Experimentally, unstrained NiCl2 (CdCl2 type, R-3m) has an ordered moment of 2.11 μB (for Ni).
Task: estimate the TASK result for CdCl2-type NiCl2 (R-3m) (+2% biaxial strain in the (0001) plane, other dimensions held).
Answer: largest spin moment on one atom 1.642 μB

Task: estimate the PET-OMat-S (machine-learned potential) result for SnSi3 (P-4m2) (-3% biaxial strain in the (001) plane).
Answer: volume 23.0 Å³ per atom

Experiment gives HgI2 (P42/nmc) a Poisson's ratio of 0.328 (tetragonal, 293 K, Hill average from single-crystal constants, ultrasonic pulse).
Q: What does DFT-LDA give for α-HgI2 (P42/nmc)?
A: The elastic constant C33 is 19.00 GPa, the elastic constant C44 is 8.90 GPa and the Poisson's ratio (Hill average) is 0.329.

Q: What does BLYP give for TiZrSiGe (Pmmm, orthorhombic)?
A: The density of states within about 0.2 eV of the Fermi level is 0.515 states/eV per atom.

Q: What does DFT (PBEsol) give for Cu2TiZr (Cm, monoclinic) (uniaxial ε_[001] = +1%, ε_⊥ = 0)?
A: The density of states within about 0.4 eV of the Fermi level is 1.107 states/eV per atom, the spin polarisation near the Fermi level is 0.21 %, the largest spin moment on one atom is 0.213 μB, the energy relative to the unstrained cell is 0.707 meV/atom and the uniaxial stress, positive in tension is 1.724 GPa.

Q: What does GFN1-xTB (tight binding) give for GeSi5 (I-4m2, tetragonal)?
A: The volume is 22.3 Å³ per atom.

Task: estimate the PBE+D3(BJ) result for WSTe (R3m, rhombohedral).
Answer: volume 20.6 Å³ per atom

Task: estimate the PET-OMat-S (machine-learned potential) result for In3B2As5 (R3m).
Answer: elastic Debye temperature 257.8 K

Task: estimate the GFN1-xTB (tight binding) result for 2H-tungsten(IV) selenide (ε_[1-100] = +2%, uniaxial) (remark: doubtful).
Answer: mean electron effective mass 0.64 electron masses

Task: estimate the SevenNet-l3i5 (machine-learned potential) result for BiAuS4 (P2/m, monoclinic).
Answer: volume 24.9 Å³ per atom

Q: What does DFT (PBEsol) give for ZrSnO3 (R3m, rhombohedral)?
A: The theoretical smallest direct gap is 2.683 eV.

Q: What does rev-vdW-DF2 give for WSe3 (P4/nmm)?
A: The lowest optical phonon at the zone centre (negative if imaginary) is -73.78 cm⁻¹.

Q: What does rev-vdW-DF2 give for Zn2Ge3Sn3O8 (P4mm, tetragonal)?
A: The formation energy is -1.25 eV per atom.

Q: What does DFT-LDA give for ZrHf2S3Se3 (P3m1, trigonal) (+1.5% (0001) biaxial strain)?
A: The theoretical band gap is 0.33 eV.

Task: estimate the PBE+D3(BJ) result for Sn6CuAg5 (P-3m1, trigonal) (-1% (0001) biaxial strain) (remark: doubtful).
Answer: energy relative to the unstrained cell 2.027 meV/atom

Q: What does DFT (PBE) give for gray antimony (Sb) (at 6 GPa) (remark: doubtful: the k-mesh, or the interpolation on it, may be too coarse)?
A: The density of states within about 0.2 eV of the Fermi level is 0.131 states/eV per atom, the Drude plasma energy (mean over directions) is 3.556 eV, the Drude plasma energy (in the basal plane) is 4.029 eV, the Drude plasma energy (along c) is 2.339 eV, the resistivity times mean free path, ρλ (mean over directions) is 37.53 10⁻¹⁶ Ω m² and the resistivity times mean free path, ρλ (in the basal plane) is 30.12 10⁻¹⁶ Ω m².

Task: estimate the rSCAN result for MoCdSr2S6 (I4/m, tetragonal).
Answer: net magnetic moment 0.02 μB per atom

As measured, AgCsO (I4/mmm) has a volume of 26.96 Å³/atom (diffraction).
Q: What does DFT (PBE) give for AgCsO (I4/mmm, tetragonal) (starting from the I-4m2 structure)?
A: The volume is 28.8 Å³ per atom.

Task: estimate the r2SCAN meta-GGA result for SnHfSi2O8 (Imm2) (+1.6% biaxial strain in the (001) plane).
Answer: lattice constant a 6.446 Å, lattice constant b 6.511 Å, lattice constant c 5.885 Å, density 6.472 g/cm³, mean distance to the nearest neighbour 1.812 Å and shortest distance from Hf to its first shell of neighbours 2.045 Å

Q: What does rVV10 give for Mo3HfTe8 (Pm, monoclinic)?
A: The density of states within about 0.4 eV of the Fermi level is 0.519 states/eV per atom.

Task: estimate the GW (G0W0@PBE) result for TaSbO5 (Pm).
Answer: theoretical band gap 2.93 eV

Task: estimate the Stillinger-Weber (force field) result for Zn2SeTe (R3m, rhombohedral) (ε_[0001] = +3%, uniaxial).
Answer: energy relative to the unstrained cell 6.694 meV/atom and uniaxial stress, positive in tension 2.796 GPa

Q: What does HSE06@PBE give for SnGeSiN4 (Pm, monoclinic) (ε_[100] = -0.5%, uniaxial)?
A: The theoretical band gap is 3.01 eV.

Task: estimate the DFT (PBEsol) result for InLa3C (Pm-3m, cubic).
Answer: volume 27.6 Å³ per atom